Calculated properties

Crystal & Space group & System & Functional & Remark & Result & experiment \\
\hline
NaAgCl2 & P4/mmm & - & DFT (r2SCAN) & - & electronic permittivity 3.46; lowest optical vibration 54 cm⁻¹; highest vibration at Γ, with the longitudinal shift 235 cm⁻¹; frequency of Ag in step with its own copies 66 cm⁻¹ & - \\
AgScS2 & Pnma & - & DFT (r2SCAN) & - & density 4.51 g/cm³; energy above competing phases 16 meV/atom; cohesive energy 4.61 eV/atom & - \\
orthorhombic iron diantimonide & Pnnm & - & DFT (r2SCAN) & - & largest atomic moment 2.08 μB; magnetisation 0.00 T; size of the spin polarisation at Fermi level 0.0 % & - \\
triclinic RbSb2F11 & P-1 & - & hybrid DFT (HSE06) & - & computed least direct gap 6.97 eV & - \\
monoclinic lithium triniobate & P21/c & - & hybrid DFT (HSE06) & - & volume 11.4 Å³/atom & volume = 11.39 Å³/atom (diffraction) \\
CrB-type HfAl & - & - & DFT (r2SCAN) & - & phonon-limited resistivity at 300 K along the best direction 14.76 μΩ cm; ratio of the highest to the lowest resistivity by direction 2.79; phonon-limited resistivity at 77 K by Ziman's formula in r2SCAN 4.54 μΩ cm; rise of the phonon-limited resistivity with temperature at 300 K in r2SCAN 0.36 % per K; Drude lifetime of the electrons at 300 K in r2SCAN 8.5 fs; plasma energy in r2SCAN 4.82 eV & - \\
rhombohedral potassium tribromide & R-3m & - & r2SCAN+rVV10 & - & volume 31.7 Å³/atom & - \\
rhombohedral Rb3PSe4 & R3c & - & DFT (r2SCAN) & - & density 3.62 g/cm³; energy above competing phases 33 meV/atom; cohesive energy 2.99 eV/atom & - \\
tetragonal YScIn2Sn4 & I4/mmm & - & r2SCAN+rVV10 & - & highest vibration at Γ, without the longitudinal shift 177 cm⁻¹; lowest optical vibration 54 cm⁻¹; frequency of Sc in step with its own copies 131 cm⁻¹ & - \\
cotunnite-type PbBr2 & Pnma & - & HSE06+D3 & - & volume 29.4 Å³/atom & volume = 30.32 Å³/atom (diffraction) \\
tetragonal CaOsAsF & P4/nmm & - & DFT (r2SCAN) & - & energy of formation -1.87 eV/atom & - \\
hexagonal LaNiSb & P63/mmc & compare: mixture & DFT (PBEsol) & - & volume in PBEsol 22.95 Å³ per atom; formation energy in PBEsol -0.882 eV per atom & - \\
triclinic Na2Be3Al2F14 & P1 & - & r2SCAN+rVV10 & - & static permittivity 4.0 & - \\
orthorhombic thallium fluoride & Imm2 & - & r2SCAN+rVV10 & - & net moment 0.00 μB/atom & - \\
orthorhombic K2NiSe2 & Immm & - & hybrid DFT (HSE06) & - & computed least direct gap 2.67 eV & - \\
trigonal Mg2Al2Se5 & P-3m1 & - & r2SCAN+rVV10 & - & static permittivity 9.4 & - \\
tetragonal Li2MgSiPo4 & I-4 & - & DFT (r2SCAN) & - & energy of formation -0.51 eV/atom & - \\
tetragonal NH4ICl2 & P-421m & - & r2SCAN+D4 & - & volume 18.5 Å³/atom & - \\
tetragonal BaCu2SeS & I4mm & - & DFT (r2SCAN) & - & net moment 0.00 μB/atom & - \\
orthorhombic GaTeCl & Pnnm & - & rev-vdW-DF2 & - & density 4.45 g/cm³; energy above competing phases -47 meV/atom & GaTeCl (phase not stated): density = 4.17 g/cm³ \\
orthorhombic TlCrO3 & Pnma & - & r2SCAN+U & - & largest atomic moment 2.41 μB; magnetisation 0.00 T; lead of parallel spins over the best other order -21 meV per magnetic atom & ordered moment = 2.46 μB (for Cr, at 1.5 K, by neutron diffraction, on a polycrystal) \\
orthorhombic CsNa2PS4 & Pmn21 & - & r2SCAN+rVV10 & - & density 2.73 g/cm³; cohesive energy 3.45 eV/atom & - \\
hexagonal La7Pt3 & P63mc & - & DFT (r2SCAN) & - & Fermi velocity 1.97 10⁵ m/s & - \\
hexagonal copper(II) sulfide & P-6m2 & - & DFT (r2SCAN) & - & energy of formation -0.28 eV/atom & CuS (P63/mmc): formation enthalpy = -53.1 kJ/mol (298 K) \\
orthorhombic Lu7Te & Cmcm & - & r2SCAN+rVV10 & - & energy of formation -0.34 eV/atom & - \\
rhombohedral lithium nitrate & R-3c & - & hybrid DFT (HSE06) & - & computed least direct gap 5.58 eV & - \\
monoclinic LiPH2Se2 & C2/m & - & r2SCAN+D4 & - & density 2.98 g/cm³; energy above competing phases 5 meV/atom & - \\
rhombohedral Tm2GeI2 & R-3m & - & vdW-DF-cx & 4f moments left out & net moment 0.00 μB/atom & - \\
CdIn2P3H3Se & Cmc21 & - & DFT (r2SCAN) & - & energy of formation -0.28 eV/atom & - \\
cubic TaRu3B & Pm-3m & - & DFT (r2SCAN) & - & volume 13.3 Å³/atom & - \\
trigonal Co2AsO6 & P312 & - & DFT (r2SCAN) & - & net moment 0.56 μB/atom & - \\
CaPt2Al2 & I4/mmm & - & DFT (r2SCAN) & - & density 8.59 g/cm³; energy above competing phases -23 meV/atom; cohesive energy 5.23 eV/atom; states at Fermi level 0.39 per eV per atom & - \\